First-principles data

crystal	symmetry	system	theory	remark	result	experiment
ordered In0.5Ga0.5S0.5Se0.5	R3m	two-dimensional crystal, 2 layers	PBE+D3(BJ)	-	cleavage energy 0.32 J/m2	-
Ga3AlN4	P3m1	(11-20) surface, 7.9 Å film	HSE06@PBE	-	calculated band gap 3.20 eV	Al0.25Ga0.75N (alloy): optical gap 4.2 eV (film, nanostructure, 10 K, approximate absorption edge, waveguide layer in GaN quantum dot heterostructure, photoluminescence excitation)
InGa6AlN8	Cm	-	GGA-PBE	-	lattice constant a 21.92 Å; lattice constant b 3.248 Å; lattice constant c 5.640 Å	-
WSSe	Cm	two-dimensional crystal, 2 layers	HSE06@PBE	doubtful	ionization energy 5.30 eV	-
Hf5GeN8	R-3m	-	r²SCAN	-	mean electron effective mass 0.29 m_e	-
Ca2ZnGe3H2	Pm	-	GGA-PBE	-	density of states within about 0.4 eV of the Fermi level 0.063 states/eV per atom	-
theta-Al2Cu	I4/mcm	(101) surface, 3.8 Å film	r²SCAN	-	density of states within about 0.2 eV of the Fermi level 0.477 states/eV per atom	-
PbTe	-	(010) film, about 8 Å thick, with S for the outermost Te	WC	-	electron affinity 4.26 eV	-
ordered PbS0.5Se0.5	P2/m	(110) facet, 11.0 Å film	PBE0@PBE	-	calculated smallest direct gap 1.867 eV	bulk PbS0.5Se0.5 (alloy, Fm-3m): band gap 0.33 eV (300 K)
ordered In0.75Ga0.25Sb	Amm2	-	PBE+D3(BJ)	-	volume 33.8 Å³/atom	-
tetragonal TlSe	-	-	r²SCAN	-	volume 29.4 Å³/atom	volume 28.02 Å³/atom (diffraction)
GaAl2BP4	Pmm2	-	r²SCAN	-	lattice constant a 3.663 Å; lattice constant b 3.679 Å; lattice constant c 10.72 Å	-
CaHfO2F2	R3m	(11-20) facet, 3.7 Å film	GGA-PBE	-	ionization energy 5.80 eV	-
VMnB2	Amm2	(010) surface, 6.0 Å film	MACE-MPA-0 (machine-learned potential)	-	surface energy 3.26 J/m2	-
ordered Hf0.5Zr0.5SSe	Cm	-	PBE+D3(BJ)	-	volume 23.0 Å³/atom	-
ordered TiGa0.5Al0.5	Pmmm	(110) facet, 9.2 Å film	GGA-PBE	doubtful: it includes the strain energy of another functional's geometry	surface energy 1.62 J/m2	-